{"formula": "ZrPtZn2 (110)", "sg": "F-43m, no. 216", "case": "8.9 Å film", "xc": "v2-sregTM", "electronic density of states near the Fermi level (within about 0.2 eV) [states/eV per atom]": 0.755}
{"formula": "U2Pt2In", "sg": "P4/mbm, no. 127", "xc": "OFR2", "remark": "not the ground state", "electronic density of states near the Fermi level (within about 0.2 eV) [states/eV per atom]": 1.766, "spin polarization near E_F [%]": 51.94, "maximum spin magnetic moment on a single atom [Bohr magnetons]": 1.819}
{"formula": "YCoSb2 (101)", "sg": "P4/nmm, no. 129", "case": "7.8 Å film", "xc": "HSE06", "electronic density of states near the Fermi level (within about 0.2 eV) [states/eV per atom]": 0.234, "spin polarization near E_F [%]": -16.60, "maximum spin magnetic moment on a single atom [Bohr magnetons]": 1.781}
{"formula": "Hf2IrSi2", "case": "(100)-oriented slab, about 8 Å thick (on the ordered crystal's own axes), with Ru for the outermost Ir", "xc": "PBEsol", "electronic density of states near the Fermi level (within about 0.2 eV) [states/eV per atom]": 0.616}
{"formula": "Nb2CrMn (110)", "sg": "Fm-3m, no. 225", "case": "10.8 Å film", "xc": "MGGAC", "electronic density of states near the Fermi level (within about 0.2 eV) [states/eV per atom]": 0.672, "spin polarization near E_F [%]": -39.95, "maximum spin magnetic moment on a single atom [Bohr magnetons]": 3.353}
{"formula": "MgZr6Bi2 (10-10)", "sg": "P-62m, no. 189", "case": "6.7 Å film", "xc": "PBEsol", "electronic density of states near the Fermi level (within about 0.2 eV) [states/eV per atom]": 1.559}
{"formula": "platinum monoboride (PtB)", "sg": "I4/mmm, no. 139", "case": "(100) slab, 7.6 Å film", "xc": "r2SCAN", "electronic density of states near the Fermi level (within about 0.2 eV) [states/eV per atom]": 0.441}
{"formula": "Y5Fe2 (100)", "sg": "C2/c, no. 15", "case": "7.7 Å film", "xc": "PBEsol", "electronic density of states near the Fermi level (within about 0.2 eV) [states/eV per atom]": 1.134}
{"formula": "Hf2CrN3 (001)", "sg": "Immm, no. 71", "case": "9.2 Å film", "xc": "HSE12s", "electronic density of states near the Fermi level (within about 0.2 eV) [states/eV per atom]": 0.225, "spin polarization near E_F [%]": 29.48, "maximum spin magnetic moment on a single atom [Bohr magnetons]": 2.778}
{"formula": "Fr2TaCl6", "sg": "Fm-3m, no. 225", "xc": "HSEsol", "electronic density of states near the Fermi level (within about 0.2 eV) [states/eV per atom]": 1.203}
{"formula": "ZrCu3", "sg": "P6_3/mmc, no. 194", "xc": "GAM", "electronic density of states near the Fermi level (within about 0.2 eV) [states/eV per atom]": 0.789}
{"formula": "HfTa2Al2", "case": "(100)-oriented slab, about 11 Å thick (on the ordered crystal's own axes), with Ga for the outermost Al", "xc": "HSE06", "electronic density of states near the Fermi level (within about 0.2 eV) [states/eV per atom]": 0.611}
{"formula": "La5RuSn2", "sg": "Pbam", "case": "(010) surface, 18.7 Å film", "xc": "r2SCAN", "electronic density of states near the Fermi level (within about 0.2 eV) [states/eV per atom]": 0.896}
{"formula": "In2Se", "sg": "P63/mmc", "xc": "r2SCAN-L", "electronic density of states near the Fermi level (within about 0.2 eV) [states/eV per atom]": 0.309}
{"formula": "AuCuZn2", "sg": "Pmmn", "case": "(100) surface, 11.0 Å film", "xc": "HSE06", "electronic density of states near the Fermi level (within about 0.2 eV) [states/eV per atom]": 0.286}
{"formula": "Ag5Al2 (10-11)", "sg": "R-3m, no. 166", "case": "5.0 Å film", "xc": "vdW-DF-C09", "remark": "doubtful: the cells may differ in a second way, such as a distortion that only some of them made, so their differences needn't come from the stated change", "electronic density of states near the Fermi level (within about 0.2 eV) [states/eV per atom]": 0.326}
{"formula": "FeCoZn", "sg": "I4mm", "case": "(100) surface, 11.4 Å film", "xc": "r2SCAN", "electronic density of states near the Fermi level (within about 0.2 eV) [states/eV per atom]": 0.363, "spin polarization near E_F [%]": -14.11, "maximum spin magnetic moment on a single atom [Bohr magnetons]": 3.087}
{"formula": "ScZr2Fe", "case": "(001)-oriented slab, about 8 Å thick (on the ordered crystal's own axes), with Co for the outermost Fe", "xc": "HSE06", "electronic density of states near the Fermi level (within about 0.2 eV) [states/eV per atom]": 0.547, "spin polarization near E_F [%]": 7.27, "maximum spin magnetic moment on a single atom [Bohr magnetons]": 1.876}
{"formula": "Y5Ir2", "case": "(001)-oriented slab, about 7 Å thick, with Ru for the outermost Ir", "xc": "HSE06", "electronic density of states near the Fermi level (within about 0.2 eV) [states/eV per atom]": 0.608}
{"formula": "IrTe5 (010)", "sg": "C2/m, no. 12", "case": "10.2 Å film", "xc": "LDA", "electronic density of states near the Fermi level (within about 0.2 eV) [states/eV per atom]": 0.559}
{"formula": "ZrMo3C2N2 (010)", "sg": "C2/m, no. 12", "case": "4.4 Å film", "xc": "HSE06", "electronic density of states near the Fermi level (within about 0.2 eV) [states/eV per atom]": 0.251}
{"formula": "Zr4NbC4 (001)", "sg": "I4/m, no. 87", "case": "9.3 Å film", "xc": "PBEsol", "electronic density of states near the Fermi level (within about 0.2 eV) [states/eV per atom]": 0.417}
{"formula": "PdAg (11-20)", "sg": "P-6m2, no. 187", "case": "5.6 Å film", "xc": "BLYP", "electronic density of states near the Fermi level (within about 0.2 eV) [states/eV per atom]": 0.712}
{"formula": "Ta2WMn", "sg": "Fm-3m", "case": "(110) surface, 8.8 Å film", "xc": "HSE06", "electronic density of states near the Fermi level (within about 0.2 eV) [states/eV per atom]": 0.578, "spin polarization near E_F [%]": -24.34, "maximum spin magnetic moment on a single atom [Bohr magnetons]": 3.838}
{"formula": "Nb3Rh7 (100)", "sg": "C2/m, no. 12", "case": "13.7 Å film", "xc": "HSE06", "electronic density of states near the Fermi level (within about 0.2 eV) [states/eV per atom]": 0.504}
{"formula": "ZrPtGe (010)", "sg": "Pnma, no. 62", "case": "4.0 Å film", "xc": "r2SCAN", "remark": "doubtful", "electronic density of states near the Fermi level (within about 0.2 eV) [states/eV per atom]": 0.496}
{"formula": "CuFeSb", "sg": "P4/nmm, no. 129", "measured": "ordered moment = 1.5 μB (for Fe, neutron powder diffraction)", "xc": "r2SCAN+rVV10", "electronic density of states near the Fermi level (within about 0.2 eV) [states/eV per atom]": 0.389, "spin polarization near E_F [%]": -21.37, "maximum spin magnetic moment on a single atom [Bohr magnetons]": 2.829}
{"formula": "TaNb2Mo3 (110)", "sg": "P4/mmm, no. 123", "case": "9.0 Å film", "xc": "LDA", "electronic density of states near the Fermi level (within about 0.2 eV) [states/eV per atom]": 0.916}
{"formula": "Ba2In2Bi2P", "sg": "C2/m, no. 12", "xc": "r2SCAN", "electronic density of states near the Fermi level (within about 0.2 eV) [states/eV per atom]": 0.257}
{"formula": "Pt4In (100)", "sg": "I4/m, no. 87", "case": "12.5 Å film", "xc": "r2SCAN", "electronic density of states near the Fermi level (within about 0.2 eV) [states/eV per atom]": 0.800}
{"formula": "TaSn3S6Se2", "sg": "Pm", "case": "sheet, 2 layers", "xc": "optB86b-vdW", "electronic density of states near the Fermi level (within about 0.2 eV) [states/eV per atom]": 0.150}
{"formula": "Sc2WBiO8 (010)", "sg": "Cmmm, no. 65", "case": "10.3 Å film", "xc": "WC", "electronic density of states near the Fermi level (within about 0.2 eV) [states/eV per atom]": 0.114}